First-principles data

## L12 TiIr₃ (#221), at 2 GPa
BEEF-vdW results
near-Fermi-level density of states (DOS, window half-width ≈ 0.2 eV): 0.730 states/eV per atom
average band velocity magnitude at EF: 4.578 10⁵ m/s
Hill shear modulus: 172.2 GPa
E_Hill: 431.8 GPa
elastic stiffness c11: 439.9 GPa
elastic stiffness c12: 218.9 GPa

## Ca₄As₂HBr (#166)
HSE results
conduction-band effective mass: 0.56 mₑ

## HfTaNbWSi2 (Ama2)
PBEsol+DMFT results
theoretical energy band gap: 0.00 eV

## CsKI₂O₆ (#6), +1.5% biaxial strain in the (001) plane, other dimensions held
MACE-MPA-0+D3(BJ) (machine-learned potential) results
energy relative to the unstrained structure: 1.770 meV atom⁻¹
mean in-plane stress σ∥ (positive = tensile): 0.931 GPa

## chalcopyrite AgAlSe2 (I-42d), +1.6% uniaxial strain along [110]
r²SCAN results
theoretical direct gap Eg,dir: 1.767 eV
measured: unstrained AgAlSe2 (chalcopyrite, I-42d): band gap = 2.55 eV

## Nb5Te4 (I4/m), +1% biaxial strain in the (001) plane
r²SCAN results
near-Fermi-level density of states (DOS, window half-width ≈ 0.2 eV): 0.551 states/eV per atom
energy relative to the unstrained structure: 2.072 meV atom⁻¹
mean in-plane stress σ∥ (positive = tensile): 1.652 GPa

## LaIr₂Zn₂ (#139)
GGA-PBEsol results
frequency of the lowest Γ-point optical mode (negative values denote imaginary frequencies): 29.48 cm^-1

## Cd₄GeSiO₈ (#10)
GW (G₀W₀@r²SCAN) results
theoretical direct gap Eg,dir: 2.211 eV

## InTe (Pm-3m), at 3 GPa
SCAN results
theoretical energy band gap: 0.00 eV
measured: InTe (I4/mcm) at ambient pressure: band gap = 0.22 eV (polycrystal, optical absorption)

## BiAlCl₆ (#148)
r²SCAN results
ΔEf: -1.38 eV per atom

## MgGeAs2 (I-42d), at 0.5 GPa
r²SCAN results
average volume per atom: 24.4 Å^3/atom

## Sc₂PtCu₂ (#139)
HSE results
near-Fermi-level density of states (DOS, window half-width ≈ 0.2 eV): 0.353 states/eV per atom